Calculated properties

Q: What does at 2090 nm, r2SCAN carried to HSE06's gap by Miller's rule give for Cs2TlTaS4 (Aem2, #39) (wavelength: 2090)?
A: The maximum phase-matched effective nonlinear coefficient at 2090 nm is 3.02 pm/V, the NLO FOM d²/n³ (phase-matched, 2090 nm) is 1.16 pm²/V², the powder SHG coefficient at 2090 nm is 3.16 pm/V and the maximum SHG coefficient d for parallel pump and harmonic polarizations at 2090 nm is 4.45 pm/V.

Task: estimate the r2SCAN+rVV10 result for Fe5Nb2O12 (R3, #146).
Answer: volume 10.9 Å3/atom

Q: What does r2SCAN+D4 give for SbAs3Se4F6 (P21/m, #11)?
A: The enthalpy of formation is -1.36 eV/atom.

Task: estimate the DFT-r2SCAN result for GdPt2Pb (P63/mmc, #194).
Answer: enthalpy of formation -0.82 eV/atom

Task: estimate the r2SCAN+rVV10 result for RhSCl (P2/m, #10).
Answer: net magnetization 0.00 Bohr magnetons per atom

Q: What does DFT-PBE give for Mn3FeSb4 (P-3m1, #164)?
A: The density is 7.65 g/cm^3, the signed distance to the hull of all other phases (positive above) is 23 meV/atom, the atomisation energy per atom is 3.41 eV/atom and the total density of states (TDOS) at E_F is 0.61 per eV per atom.

Task: estimate the r2SCAN+rVV10 result for BaSn3S4 (R3m, #160).
Answer: density 4.71 g/cm^3, signed distance to the hull of all other phases (positive above) 18 meV/atom and atomisation energy per atom 4.13 eV/atom

Task: estimate the DFT-r2SCAN result for RhZnGe (P4/nmm).
Answer: calculated E_gap 0.00 eV

Q: What does DFT-r2SCAN give for KGeOsO5 (C2/c, #15)?
A: The net magnetization is 0.00 Bohr magnetons per atom.

Q: What does DFT-r2SCAN give for Be2B2O5 (Cmc21)?
A: The density is 3.09 g/cm^3 and the atomisation energy per atom is 6.49 eV/atom.

Task: estimate the DFT-r2SCAN result for CdPdCl6 (R3, #146).
Answer: enthalpy of formation -0.86 eV/atom

Q: What does DFT-HSE06 give for In2ZrI6 (P4/mnc)?
A: The calculated minimum direct energy gap is 2.43 eV.

When Sr2Si (Pnma) is measured, the formation enthalpy is -119.1 kJ/mol (powder, 298 K, Knudsen effusion mass spectrometry and weight loss).
Q: What does DFT-PBE give for distrontium silicide (P4/nmm, #129)?
A: The enthalpy of formation is -0.28 eV/atom.

Task: estimate the a study of an altermagnet's splitting in HSE06 (with r2SCAN's k-mesh correction) result for CuFeO(AsO4) (C2/c) (remark: from a coarse k-mesh).
Answer: average altermagnetic splitting ⟨ΔE⟩ from HSE06 0.084 eV

Task: estimate the DFT-r2SCAN result for Co2RhSn2 (Pmc21, #26).
Answer: enthalpy of formation -0.05 eV/atom

Q: What does r2SCAN+rVV10 give for Tl2Cu2PdO4 (I4/mmm, #139)?
A: The spin polarisation of the current along its most favourable direction is 0.0 %, the maximal altermagnetic spin-splitting energy is 0.00 eV, the average altermagnetic spin splitting is 0.000 eV and the altermagnetic (AM) stabilisation energy ΔE = min(E_non-AM) − min(E_AM) is -0.7 meV per magnetic atom.